MgHg3Ge2Se8 (C2) | PBE | volume 27.9 Å³/atom
Pd₇Se₂ (P2₁/c, #14) | PBEsol | lattice constant a 5.530 Å | lattice constant b 5.345 Å | lattice constant c 9.355 Å | density 10.87 g/cm³ | mean distance to the nearest neighbour 2.456 Å | β of the conventional cell 93.68 ° [expt.: a = 5.495, b = 5.37, c = 9.441 Å (diffraction, on the paper's own axes)]
InBr (Cmcm) | r2SCAN | calculated band gap 1.27 eV [expt.: band gap = 2.13 eV (single crystal, 2 K, wavelength-modulated absorption)]
Ag₃Cu₄Al₅ (Cmm2, #35) | EAM (force field) | volume 15.8 Å³/atom
CaLaRu₂O₆ (Fm-3m, #225) | BLYP | magnetic moment 0.23 μB/atom
ScAlN₂ (R-3m, #166), biaxially strained by +3.6% in the (10-10) plane | PBE | strain normal to the (10-10) plane -1.682 %
ZrGeSi₂O₈ (I-4, #82), biaxially strained by -0.75% in the (001) plane | PBEsol (remark: doubtful) | hole mass (harmonic mean over directions) 1.319 m_e
Cu₂InAlO₄ (Imm2, #44), (100) plane strained biaxially by -3%, remaining dimensions unchanged | PBEsol | mean distance to the nearest neighbour 1.834 Å | shortest distance from In to its first shell of neighbours 2.103 Å | longest distance from In to its first shell of neighbours 2.137 Å
Cd4SeTe3 (C2/m) | r2SCAN | density 7.006 g/cm³ | mean distance to the nearest neighbour 2.925 Å | lattice constant a 14.12 Å | lattice constant b 4.220 Å | lattice constant c 7.366 Å | β of the conventional cell 100.1 °
HgCdSSe (Pmm2, #25), same cell size and shape as HgZnSSe | HSE06 | calculated smallest direct gap 1.095 eV
B20 NiSi, (001) plane strained biaxially by +2%, remaining dimensions unchanged | PBEsol | density of states within about 0.2 eV of the Fermi level 0.369 states/eV per atom
rutile SnO2 (P42/mnm), +1.5% biaxial strain in the (110) plane, other dimensions held | PET-MAD-S 1.6+D3(BJ) (machine-learned potential) | lowest optical phonon at the zone centre (negative if imaginary) 130.6 cm⁻¹
Tl3AsSe3 (R3m) | PBEsol | volume 27.8 Å³/atom [expt.: volume = 28.50 Å³/atom (diffraction)]
GaAlSb₂ (C2/m, #12), (001) plane strained biaxially by +2%, remaining dimensions unchanged | r2SCAN | mean in-plane stress, positive in tension 2.832 GPa
SrMgSe2 (R-3m), +0.75% biaxial strain in the (0001) plane | PBEsol | lowest optical phonon at the zone centre (negative if imaginary) 114.6 cm⁻¹
Li₃Zn₂SbO₆ (C2/m, #12) | LDA | formation energy -2.03 eV/atom
LaYAl2O6 (Imm2) | HSE06 | calculated smallest direct gap 5.721 eV
LaTaO₄ (P-4m2, #115), same cell size and shape as YTaO₄ | PBEsol | calculated band gap 1.54 eV
Na₂NiAs₂ (Cmcm, #63) | PBE (remark: doubtful: it includes the strain energy of another functional's geometry) | formation energy -0.30 eV/atom
Ge₂SSe (C2/m, #12) | PBE (remark: doubtful: it includes the strain energy of another functional's geometry) | formation energy -0.18 eV/atom
WMoO₆ (Pmma, #51), Pmma site ordering, fraction of unlike pairs = 33% | vdW-DF2 (remark: doubtful) | density of states within about 0.4 eV of the Fermi level 0.061 states/eV per atom
NaMnAs (P4/nmm) | HSE06 | calculated band gap 1.52 eV
MnCr₂O₄ (F-43m, #216) | PBEsol+U | largest spin moment on one atom 4.549 μB
TlCu₄S₃ (P4/mmm, #123) | PET-OMat-S (machine-learned potential) | volume 17.7 Å³/atom